Calculated properties

## Sr2PtGa (space group Amm2)
vdW-DF-cx results
energy of formation: -0.67 eV/atom

## LiCl (space group P6$_3$mc, #186)
strained cells' levels (r²SCAN, without spin-orbit coupling) results
holes' deformation potential: 2.0 eV

## ZrTiCo (space group Pnma), (012) surface, no spin
r2SCAN results
work function: 3.54 eV

## cubic Dy$_2$O$_3$
PBE0, of the electrons alone, at long wavelengths results
birefringence: 0.000
refractive index: 1.892
measured: refractive index 1.9757 (cubic, single crystal, at 589 nm, 298 K)

## rhombohedral Bi$_2$Se$_3$ (space group R-3m, #166)
r²SCAN+rVV10 results
volume: 29.2 Å³/atom
measured: volume 28.38 Å³/atom (diffraction)

## V (space group Pm-3n, #223)
r²SCAN+rVV10 results
bulk modulus: 195 GPa
measured: V (Im-3m): bulk modulus 156 GPa (polycrystal, 298 K)

## Sc$_2$HfO$_5$ (space group Pnma, #62)
HSE06 results
calculated least direct gap: 4.40 eV

## AgHg$_2$AlTe$_4$ (space group I-42m, #121)
Boltzmann equation in r²SCAN+rVV10 results
share of the lattice thermal conductivity that is tunnelling between modes at 300 K by the Boltzmann equation in r2SCAN: 18.18 %
ratio of the best direction's lattice thermal conductivity to the worst's at 300 K by the Boltzmann equation in r2SCAN: 1.35
lattice thermal conductivity in its worst direction at 300 K by the Boltzmann equation in r2SCAN: 0.44 W/(m K)
mean width of the phonons, as a share of their frequency, at 300 K by the Boltzmann equation in r2SCAN: 7.55 %
mean lattice thermal conductivity at 300 K by the Boltzmann equation in r2SCAN: 0.54 W/(m K)

## (201) L10 FePd surface (space group P4/mmm, #123)
r2SCAN results
work function: 4.36 eV

## ordered Mg$_{0.25}$Zn$_{0.75}$Te (space group I-42m, #121)
r²SCAN+rVV10 results
shear modulus: 21 GPa
Young's modulus: 55 GPa

## Ba$_2$PrGaSe$_5$ (space group Cmc2$_1$, #36)
HSE06 results
remark: without spin-orbit coupling
assured complexity factor of the electrons in HSE06: 1.2
assured density-of-states mass of the electrons in HSE06: 0.32 mₑ
least vertical distance from the electrons' band to the next, near its edge, in HSE06, up to 5 eV: 0.44 eV

## Pt$_7$Cu$_5$ (space group C2/m, #12)
r²SCAN+rVV10 results
calculated band gap: 0.00 eV

## NdSbTe (space group P4/nmm)
r²SCAN+rVV10, with independent particles results
film's extinction coefficient k at 248 nm: 2.73
film's refractive index n at 248 nm: 2.39

## Ba$_2$RhZn (space group P6$_3$/mmc, #194)
vdW-DF3-opt2 results
energy of formation: -0.33 eV/atom

## (001) NaCu$_2$O$_2$ surface (space group Pnma, #62)
r²SCAN+rVV10 results
surface energy: 0.46 J/m2

## Lu$_2$(CN$_2$)$_3$ (space group R32, #155)
r²SCAN+rVV10 results
volume: 15.0 Å³/atom
measured: volume 15.16 Å³/atom (293 K, diffraction)

## Sr$_3$Ge$_2$As$_4$ (space group P2$_1$/c, #14)
r²SCAN+rVV10 results
net moment: 0.00 μB/atom

## cubic Laves phase LuAl$_2$ (space group Fd-3m, #227)
linear response in r²SCAN results
electron-phonon coupling λ: 0.345

## Ti₃TlN (space group Pm3̄m), (110) surface plane
r2SCAN results
surface energy: 1.85 J/m2

## TiNb5 (space group C2/m), spin-orbit: if heavy
r2SCAN results
resistivity at 300 K of a square wire 8 nm wide in r2SCAN, with any correction for spin-orbit coupling: 63.0 μΩ cm

## Mg$_{13}$Ir$_3$ (space group R-3c, #167)
r2SCAN results
net moment: 0.00 μB/atom

## Cu3SbSe4 (space group I-42m), (111) surface
r2SCAN results
surface energy: 0.32 J/m2

## Cr3Se8 (space group R-3)
r2SCAN results
bulk modulus: 64 GPa

## Sc$_2$ZrN$_3$ (space group P-3m1, #164)
r2SCAN results
resistivity at 300 K of a square wire 8 nm wide in r2SCAN, with any correction for spin-orbit coupling: 31.3 μΩ cm
Drude lifetime of the electrons at 300 K in r2SCAN, with any correction for spin-orbit coupling: 11.3 fs
phonon-limited resistivity at 77 K by Ziman's formula: 0.88 μΩ cm
plasma energy in r2SCAN, with any correction for spin-orbit coupling: 4.91 eV
rise of the phonon-limited resistivity with temperature at 300 K in r2SCAN, with any correction for spin-orbit coupling: 0.482 % per K
ratio of the highest to the lowest resistivity by direction in r2SCAN, with any correction for spin-orbit coupling: 2.06